Within r²SCAN, AgSO4 (P-1, triclinic) (under biaxial strain of +3% in the (010) plane, other dimensions fixed) is found to have a calculated band gap of 0.00 eV.
W2SeSTe2 (Pm, monoclinic) was studied in HSE06, where its calculated band gap equals 0.92 eV.
Ca2Sc2Si2O (I4/mmm, tetragonal) was studied in HSE06, where its calculated band gap equals 0.00 eV.
Within LDA, the Sc-Co-Ni-Zn compound Sc6Co3NiZn2 (I4mm, tetragonal) is found to have a calculated band gap of 0.00 eV.
MgCN2 (R-3m, rhombohedral) was studied in HSE06, where its calculated band gap equals 5.15 eV.
PSeCl (P3m1, trigonal) was studied in HSE06+D3, where its calculated band gap equals 1.50 eV.
When unstrained PdSi (B31, Pnma) is measured, the band gap is 0 eV (a metal, no gap). MnP-type PdSi (-1.2% uniaxial deformation along [001]) was studied in HSE06, where its calculated band gap equals 0.00 eV.
ScBiS3 (scandium bismuth sulfide) (R3c, rhombohedral) (+0.8% uniaxial deformation along [1-100]) was studied in HSE06, where its calculated band gap equals 2.46 eV.
When CuSbS2 (Pnma) is measured, the band gap is 1.5 eV (direct, p-type). chalcostibite CuSbS2 (Pnma, orthorhombic) was studied in r2SCAN+rVV10, where its calculated band gap equals 0.98 eV.
Within r²SCAN, Ca4NPTe (Cmcm, orthorhombic) is found to have a calculated band gap of 1.06 eV.
Within HSE06, the Ta-Nb-Mo compound Ta2NbMo3 (R-3m, rhombohedral) (constrained to the Hf2NbMo3 lattice) is found to have a calculated band gap of 0.00 eV.
In experiments on CaTe (Fm-3m), the optical gap is 4.1 eV. rock-salt CaTe was studied in PBEsol0, where its calculated band gap equals 2.94 eV.
Within HSE06, HgF2 (mercury fluoride) (Fm-3m, cubic) is found to have a calculated band gap of 2.63 eV.
NaCd2GaSeS3 (Cm, monoclinic) was studied in HSE06, where its calculated band gap equals 2.55 eV.
Within LDA, La2AsTe (R-3m, rhombohedral) ((11-20) plane strained biaxially by +0.5%) is found to have a calculated band gap of 0.00 eV.
the Mg-Hf-Pd compound MgHfPd2 (Fm-3m, cubic) was studied in HSE06, where its calculated band gap equals 0.00 eV.
NaLi2KI4 (sodium lithium potassium iodide) (I-42m, tetragonal) was studied in HSE06, where its calculated band gap equals 4.81 eV.
Within PBEsol+DMFT, Ti5AlC2 (titanium aluminum carbide) (P-6m2, hexagonal) (constrained to the Zr5AlC2 lattice) is found to have a calculated band gap of 0.00 eV.
Experimentally, ScNbO4 (monoclinic wolframite-type, P2/c) has a band gap of 4.8 eV (powder, UV-vis diffuse reflectance). Within GW (G0W0@PBEsol), ScNbO4 (scandium niobium oxide) (C2/m, monoclinic) is found to have a calculated band gap of 5.17 eV.
Within r2SCAN+rVV10, Ga3B4P7 (I-4m2, tetragonal) (P = 6 GPa) is found to have a calculated band gap of 0.48 eV.
ZrPt2S2Se4 (C2/m, monoclinic) (constrained to the ZrSn2S2Se4 lattice) was studied in HSE06, where its calculated band gap equals 1.32 eV.
Within HSE12, Y2SSe2 (Immm, orthorhombic) is found to have a calculated band gap of 2.21 eV.
Experimentally, unstrained TaSe2 (2H, P63/mmc) has a band gap of 0 eV (a metal, no gap). Within HSE06+D3(BJ), 2H-TaSe2 (P6_3/mmc, hexagonal) (+1.6% [1-100] uniaxial strain, lateral dimensions fixed) is found to have a calculated band gap of 0.00 eV.
Within HSE06, the Ti-Cu-In-Ga compound Ti2Cu2InGa (P-6m2, hexagonal) is found to have a calculated band gap of 0.00 eV.